Simulation summary

| formula | space group | case | theory | remark | result | expt. |
|---|---|---|---|---|---|---|
| (0001) layered hexagonal AlN surface | - | 10.4 Å thin film | HSE06@PBE | - | EA 1.75 eV | AlN (wurtzite, P63mc): electron affinity = 1.9 eV (298 K) |
| N₈Sb₃V₃ | R3, No. 146 | C_N (next to 3 V), 1 in every 16 substituted | PBE0 | doubtful | computed widest DOS gap near the Fermi level EF 1.781 eV | - |
| Bi₂P₂S₃ | C2/m, No. 12 | - | PBEsol | doubtful: the cells may differ in a second way, such as a distortion that only some of them made, so their differences needn't come from the stated change | ρ 6.459 g/cm³; average nearest-neighbor distance ⟨dNN⟩ 2.595 Å; mean bond length at the S site for 3-fold coordination 2.418 Å | - |
| Nb2CN | P3m1 | - | PBEsol | - | cell volume per atom 13.3 Å³/atom | - |
| AlAs | - | (110) film, roughly 14 Å in thickness, outermost As sites occupied by N | revTPSS | doubtful: the gap is so narrow that the bands may be crossed or inverted | computed minimum direct band gap 0.071 eV | - |
| Al3PAs2 | Imm2 | (010) surface, 6.0 Å film | LAK | - | EA 4.95 eV | - |
| BrCl₂Na₃ | P-6m2, No. 187 | - | HSE06 | - | computed band-gap energy 5.12 eV | - |
| Sb₂SeTe₂ | R3m, No. 160 | - | PBEsol+D3(BJ) | - | computed minimum direct band gap 0.183 eV | Sb2SeTe2 (alloy, R-3m): band gap = 0.42 eV (98 K, FTIR) |